When orthorhombic Fe₄O₅ (Cmcm) is calculated with B3LYP, the calculated bandgap energy is 0.00 eV.
We ran G₀W₀@PBE on P-phase sodium niobate (structure from r2SCAN relaxation) and found that its calculated bandgap energy is 4.11 eV. In experiments on it, the band gap is 3.3 eV (perovskite).
We ran PBE0 on cubic Y₃Ga₅O₁₂ (yttrium gallium garnet) (Ia3̄d) (structure from r2SCAN relaxation) and found that its calculated bandgap energy is 6.07 eV. Experiment gives it an optical gap of 5.93 eV (8 K, host exciton peak).
When CsSbS2 (P21/c) (on the r2SCAN+rVV10 structure) is calculated with r²SCAN0, the calculated bandgap energy is 3.51 eV.
We ran r²SCANh on tetragonal SnF₄ (tin(IV) fluoride) (I4/mmm) and found that its calculated bandgap energy is 5.38 eV.
We ran r²SCAN0 on orthorhombic FeOCl (iron oxychloride) (Pmmn) and found that its calculated bandgap energy is 4.71 eV. Measurements on it find a band gap of 1.9 eV.
When orthorhombic AgIO₃ (silver iodate) (Pca2₁) (lattice parameters and atomic positions from r2SCAN+rVV10) is calculated with LC-ωPBE, the calculated bandgap energy is 9.22 eV. When AgIO3 (Pca21) is measured, the band gap is 3.4 eV (approximate value).
We ran G₀W₀@r²SCAN on hübnerite (manganese tungstate) (lattice parameters and atomic positions from r2SCAN+U) and found that its calculated bandgap energy is 3.16 eV.